First-principles data

1. kesterite Ag₂CdSnSe₄: r2SCAN+rVV10 enthalpy of formation -0.39 eV/atom; vs lab value: Ag2CdSnSe4 (orthorhombic, Cmc21): formation enthalpy = -300.8 kJ/mol (298 K, EMF)
2. CuInZrSe₃ [Cmcm]: HSE calculated Eg 0.57 eV
3. W₃FeB₃ [Cmcm], (130) surface plane: r²SCAN surface energy σ 2.99 J/m^2
4. RhBiSb [P2₁/c], (001) surface plane: r2SCAN+rVV10 E_vac − EF 4.51 eV
5. YNiGa [Pnma]: r²SCAN theoretical density 6.75 g/cm3, energy above the convex hull of competing phases -27 meV per atom, energy of cohesion 4.53 eV/atom, electronic density of states at the Fermi level N(EF) 0.60 per eV per atom
6. Cs₇Zn₁₂InSe₁₆ [P1], (11̄0) surface plane: r2SCAN+rVV10 surface energy σ 0.43 J/m^2
7. ordered In₀.₅Ga₀.₅N [I4̄2d]: G₀W₀@r2SCAN calculated Eg^G₀W₀ 1.54 eV; vs lab value: In0.5Ga0.5N (alloy, wurtzite, P63mc): band gap = 1.75 eV (film, 295 K, optical absorption)
8. orthorhombic perovskite strontium hafnate [Pnma]: DD-r2SCANH with spin-orbit coupling calculated Eg 6.84 eV; vs lab value: SrHfO3 (Pnma): band gap = 6.1 eV (film, spectroscopic ellipsometry)